* VS2 (space group P63/mmc, No. 194): rVV10 average volume per atom 17.6 Å³/atom
* BaHfSb2 (space group C2/m, No. 12): HSE06 average volume per atom 32.1 Å³/atom
* AgCuMgSiTe4 (space group I-4, No. 82): PBEsol average volume per atom 28.7 Å³/atom
* CuHg2InTeS3 (space group P1): BEEF-vdW average volume per atom 27.2 Å³/atom
* FeNi5Zn2C2 (space group I4/mmm): r2SCAN average volume per atom 10.3 Å³/atom
* CaLaNiCu (space group Amm2, No. 38): PBEsol average volume per atom 22.2 Å³/atom
* LuFe2Si2 (space group I4/mmm, No. 139): WC average volume per atom 14.1 Å³/atom
* WIr3 (space group Pm-3m, No. 221): MACE-MPA-0 (machine-learned potential) average volume per atom 14.7 Å³/atom [expt.: WIr3 (P63/mmc): volume = 14.35 Å³/atom (diffraction)]
* RbKMg2As2 (space group P4mm, No. 99): r2SCAN average volume per atom 27.8 Å³/atom
* Sc2H2ClBr3 (space group P3m1, No. 156): PET-MAD-S 1.6+D3(BJ) (machine-learned potential) average volume per atom 18.5 Å³/atom
* Ba3GeS4O (space group R3m, No. 160): MACE-MPA-0 (machine-learned potential) average volume per atom 29.4 Å³/atom
* Nb3Ru (space group Fm-3m, No. 225): LDA average volume per atom 16.0 Å³/atom
* In2Ga3N3Bi2 (space group R3m, No. 160): PET-MAD-S 1.6 (machine-learned potential) average volume per atom 19.6 Å³/atom
* D022 VNi3 (space group I4/mmm), +0.75% biaxial strain in the (001) plane: r2SCAN+rVV10 average volume per atom 10.8 Å³/atom [expt.: unstrained VNi3 (I4/mmm): volume = 11.31 Å³/atom (diffraction)]
* TaRh2B4 (space group Immm, No. 71): PBEsol average volume per atom 9.4 Å³/atom
* CaMnSiCO6 (space group R3, No. 146): HSE06 average volume per atom 12.2 Å³/atom